Computed values

Q: What does PBEsol give for a neutral Rh_Sn center in intermetallic Rh2PtSn [P4/mmm, #123] (supercell size: 32 atoms)?
A: The density of states within about 0.4 eV of the Fermi energy is 0.952 states/eV per atom.

Q: What does HISS give for an O2Te(010) slab [Ima2, #46] (13.1 Å thin film)?
A: The VBM depth below vacuum is 8.13 eV.

Task: estimate the HSE06 result for melilite-type Ba2MgO7Si2.
Answer: volume per atom 15.2 A^3/atom

Q: What does PBEsol+D3(BJ) give for a neutral V_As center (site 1 of 2) in AlAs2Ga6P5 [Cm, #8] (42 atoms per supercell, pure elements as reference) (remark: doubtful: it includes the strain energy of another functional's geometry)?
A: The formation energy E_f is 3.53 eV.

Task: estimate the r2SCAN result for strontium copper oxide (Sr3Cu2O5) [Immm, #71].
Answer: formation energy -2.15 eV per atom

Task: estimate the LDA result for an ordered BeHg0.5Zn1.5S3(100) slab [C2, #5] (5.6 Å thin film).
Answer: computed Eg 2.28 eV

Q: What does r2SCAN give for an AlNNiO(101) slab [P4/nmm, #129] (6.3 Å thin film)?
A: The electron work function is 4.16 eV.

Task: estimate the HSE06 result for the (110) surface of InNiSb [F-43m] (6.6 Å film).
Answer: computed Eg 0.00 eV

Q: What does SevenNet-0 (machine-learned potential) give for an ordered MgS0.5Se0.5(010) slab [Pmmn, #59] (16.0 Å thin film)?
A: The surface energy per unit area is 0.27 J m-2.

Q: What does HSE06 give for a Hf_Ti center in titanium telluride (Ti2Te) [I4/mmm, #139] (1 of 18 replaced)?
A: The substitution energy E_sub is 0.38 eV.

Task: estimate the PET-OMat-S+D3(BJ) (machine-learned potential) result for strontium scandium silver selenide (SrScAgSe3) [Cmcm, #63].
Answer: arithmetic mean of the Voigt and Reuss shear moduli 26.03 GPa, polycrystalline Young's modulus (Hill) 67.20 GPa, highest Gamma-point phonon wavenumber of the calculated cell 231.5 cm-1, ν_VRH 0.291, longitudinal wave speed cL in a polycrystal 3.938 km s⁻¹ and transverse elastic wave velocity in the polycrystal 2.138 km s⁻¹

Q: What does mTASK give for a Se_Cl center in cesium sodium iron chloride (Cs2NaFeCl6) [I4/mmm, #139] (1 of 18 replaced)?
A: The net μ_spin per cell is 14 μ_B and the highest spin moment of any atom is 4.203 μ_B.

Q: What does rMS-RPBEl give for a Hg2S4Si(100) slab [I-42m, #121] (8.7 Å thin film) (remark: doubtful: it includes the strain energy of another functional's geometry)?
A: The surface energy per unit area is -0.01 J m-2.

Q: What does PBEsol give for Mo2Cr3C2 [C2/m]?
A: The bulk elastic modulus is 327 GPa.

Task: estimate the HISS result for V substituting for Ta in Ti5Ta [P-62m] (1 in 6).
Answer: density of states within about 0.4 eV of the Fermi energy 0.827 states/eV per atom

Task: estimate the r2SCAN result for a FOV(100) slab [Pnma, #62] (10.5 Å thin film).
Answer: highest spin moment of any atom 1.721 μ_B

Q: What does AM05 give for a Cd_Zn center (12-fold site) in intermetallic YPd4Zn8 [C2/m, #12] (1 of 16 replaced) (remark: doubtful: it includes the strain energy of another functional's geometry)?
A: The substitution energy E_sub is 0.48 eV.

Task: estimate the HSE06 result for Sb substituting for Te (site 1 of 6) in HgZn2Te3 [Cm] (1 in 18).
Answer: computed largest Eg near the Fermi energy 1.002 eV and computed gap between the highest occupied and lowest unoccupied levels 0.000 eV

Q: What does vdW-DF-C09 give for an intermetallic Ag3Al7(110) slab [C2/m, #12] (11.5 Å thin film)?
A: The electron work function is 3.95 eV.

Task: estimate the PBEsol result for Zr2C [R-3m].
Answer: volume per atom 16.8 A^3/atom

In experiments on BaS3 (P-421m), the band gap is 2.51 eV (nanostructure, diffuse reflectance).
Task: estimate the B3PW91 result for a Bi_S center (5-fold site) in barium sulfide (BaS3) [Aea2, #41] (1 of 24 replaced).
Answer: computed largest Eg near the Fermi energy 1.337 eV, computed gap between the highest occupied and lowest unoccupied levels 1.337 eV, net μ_spin per cell 1 μ_B and highest spin moment of any atom 0.333 μ_B

Q: What does PBEsol give for a neutral Zr vacancy in ZrPd2Si2 [I4/mmm] (25-atom cell, from the pure elements)?
A: The formation energy E_f is 3.73 eV.

Q: What does vdW-DF-C09 give for an intermetallic Ti7Co6(10-11) slab [R-3m, #166] (4.2 Å thin film)?
A: The net magnetic moment μ is 0.22 μB/atom.

Q: What does LDA give for Pb substituting for Bi in Sc5SnBi4 [I4/m] (1 in 12)?
A: The density of states within about 0.4 eV of the Fermi energy is 0.440 states/eV per atom.

Task: estimate the HSE06 result for an In_Sn center (6-fold site) in ordered SnGe0.5Si1.5N4 [R3m, #160] (1 of 4 replaced).
Answer: computed largest Eg near the Fermi energy 2.001 eV, computed gap between the highest occupied and lowest unoccupied levels 0.000 eV, net μ_spin per cell 1 μ_B and highest spin moment of any atom 0.163 μ_B

Task: estimate the HSE06 result for the (10-10) surface plane of potassium chromium sulfide (KCrS2) [P-3m1, #164] (12.4 Å thin film).
Answer: mean nearest-neighbour (NN) spacing 2.543 angstrom, z_max − z_min of the slab's atomic positions 11.10 angstrom and smallest interatomic separation 2.293 angstrom

Task: estimate the LDA result for the (010) surface plane of niobium iron phosphide (NbFeP) [Pnma, #62] (5.3 Å thin film).
Answer: density of states within about 0.2 eV of the Fermi energy 1.085 states/eV per atom, spin polarization around the Fermi energy -8.63 % and highest spin moment of any atom 0.803 μ_B

Q: What does HISS+SOC give for a 2D form of scandium selenide (ScSe2) [P-1, #2] (N = 3 layers)?
A: The computed Eg is 2.46 eV.

Q: What does SevenNet-l3i5 (machine-learned potential) give for LiSc2BiO6 [R3]?
A: The formation energy is -2.34 eV per atom.

Q: What does PBEsol give for CsHg2InSe4 [I222]?
A: The volume per atom is 32.9 A^3/atom.

Q: What does HSEsol give for calcium manganese fluoride (CaMnF6) [C2/m, #12]?
A: The computed Eg is 5.49 eV.

Q: What does HSE06 give for a Rh_Si center in B2 RuSi (1 of 16 replaced)?
A: The substitution energy E_sub is 2.20 eV.